Computed values

magnesium diiodide (MgI$_{2}$), freestanding sheet by LDA → ionization potential 6.49 eV
trigonal BiAlRbH (space group #156) by r²SCAN → bulk modulus 25 GPa
orthorhombic MoTi$_{3}$Si$_{4}$ (space group #47), -3% isotropic strain within the (001) plane by HSE06 → density of states within about 0.2 eV of the Fermi level 0.364 states/eV per atom
cubic GaFeMn$_{6}$N$_{2}$ (space group #225) by MACE-MPA-0 (machine-learned potential) → volume 10.6 Å³ per atom
anatase titanium(IV) oxide (space group #141) by PBEsol → calculated band gap 2.14 eV [experiment: band gap = 3.2 eV (anatase)]
orthorhombic Ga$_{2}$Ru (space group #70), +1% isotropic strain within the (001) plane by SCAN → energy relative to the unstrained cell 3.257 meV/atom, mean in-plane stress, positive in tension 3.150 GPa
In4Al2NAs5 (space group P3m1) by revM06 → calculated smallest direct gap 1.270 eV
orthorhombic C$_{6}$H$_{2}$Br$_{2}$N$_{2}$O (space group #19), at 3 GPa by rVV10 → lowest optical phonon at the zone centre (negative if imaginary) 24.22 cm⁻¹
hcp Ni (space group P63/mmc) by r2SCAN+SOC → density of states within about 0.2 eV of the Fermi level 1.513 states/eV per atom, largest spin moment on one atom 0.719 μB, largest orbital moment on one atom, in size 0.053 μB [experiment: Ni (Fm-3m): ordered moment = 0.62 μB (for Ni, neutron scattering)]
monoclinic AgNiCo$_{3}$Nb (space group #8), Cm ordering, 33% unlike pairs by PBEsol → energy of formation -0.05 eV per atom
hexagonal cobalt monogermanide (CoGe) (space group #194), initial structure: P63/mmc by LDA → density of states within about 0.2 eV of the Fermi level 0.566 states/eV per atom, mean Fermi velocity 4.861 10⁵ m/s
monoclinic C$_{14}$Cl$_{8}$S$_{2}$ (space group #14) by LDA → volume 15.9 Å³ per atom
hexagonal SnCu$_{3}$ (space group #194) by LAK (remark: doubtful) → density of states within about 0.2 eV of the Fermi level 0.283 states/eV per atom
In2GaAl5N8 (space group Cm) by r²SCAN → lattice constant a 11.85 Å, lattice constant b 3.208 Å, lattice constant c 11.21 Å, density 4.844 g/cm³, mean distance to the nearest neighbour 1.922 Å, β of the conventional cell 118.4 °
Pt2PdFe9 (space group P4/mmm), -1.5% uniaxial strain along [001] by EAM (force field) → energy relative to the unstrained cell -0.020 meV/atom, uniaxial stress, positive in tension 0.121 GPa
monoclinic ZnSnCa$_{2}$O$_{4}$ (space group #10), at 16 GPa by r²SCAN → onset of strong absorption (10 per μm) 1.974 eV, reflectance at 589 nm 25.74 %, refractive index at 589 nm 2.861, extinction coefficient at 589 nm 0.710, refractive index at 193 nm 2.350, extinction coefficient at 193 nm 1.298
rhombohedral Al$_{5}$In$_{2}$P$_{5}$Sb$_{2}$ (space group #160), [11-20] axis strained by +3%, remaining dimensions unchanged by r²SCAN → calculated smallest direct gap 0.624 eV
tetragonal ordered Ga$_{0.5}$Al$_{0.5}$P (space group #115), at 2 GPa by PBEsol → hole mass (harmonic mean over directions) 0.290 m_e
tetragonal dichromium carbide (Cr$_{2}$C) (space group #140) by vdW-DF3-opt2 → calculated band gap 0.00 eV
monoclinic C$_{4}$H$_{8}$N$_{2}$O$_{4}$ (space group #12), at 2 GPa by rVV10 → calculated smallest direct gap 2.799 eV
tetragonal SnIn$_{6}$Ag (space group #123) by LDA (remark: doubtful) → density of states within about 0.2 eV of the Fermi level 0.477 states/eV per atom
monoclinic HfMg$_{3}$Se$_{2}$Br$_{6}$ (space group #14) by PET-OMat-S (machine-learned potential) → volume 29.8 Å³ per atom
orthorhombic Ru$_{2}$SrBaO$_{6}$ (space group #44), uniaxial [001] strain of +0.75% by PET-OMat-S (machine-learned potential) → energy relative to the unstrained cell 0.448 meV/atom, uniaxial stress, positive in tension 1.471 GPa
Ge8Cd2SeS5Te4 (space group Cm) by HSE06 → calculated band gap 1.04 eV
tetragonal Al$_{2}$La$_{4}$O (space group #139) by r²SCAN → lattice constant a 4.901 Å, lattice constant c 16.83 Å, density 5.140 g/cm³, mean distance to the nearest neighbour 2.808 Å, shortest distance from Al to its first shell of neighbours 3.192 Å, longest distance from Al to its first shell of neighbours 3.534 Å
orthorhombic PtLaCd$_{2}$ (space group #63) by BEEF-vdW → energy of formation -0.68 eV per atom
rhombohedral AlB$_{6}$P$_{7}$ (space group #146) by r2SCANh → calculated band gap 2.00 eV
tetragonal CdPdCs$_{2}$Br$_{6}$ (space group #139) by LDA (remark: doubtful) → hole mass (harmonic mean over directions) 1.717 m_e
monoclinic Sn$_{3}$CuNi$_{3}$ (space group #8) by PBEsol → volume 16.1 Å³ per atom
orthorhombic MgCd$_{3}$S$_{2}$Se$_{2}$ (space group #65), uniaxial [010] strain of +0.5% by PBEsol → volume 20.6 Å³ per atom
rhombohedral ZrBi$_{2}$CaO$_{6}$ (space group #146) by PBEsol → mean electron mass 1.08 electron masses
orthorhombic Ni$_{4}$Zr$_{2}$HfGe$_{4}$ (space group #71), uniaxial [100] strain of -0.5% by PBEsol+DMFT → largest lasting moment of a d shell in the paramagnet 0.055 μB, largest instantaneous moment of a d shell 1.001 μB, mass enhancement of the quasiparticles 1.199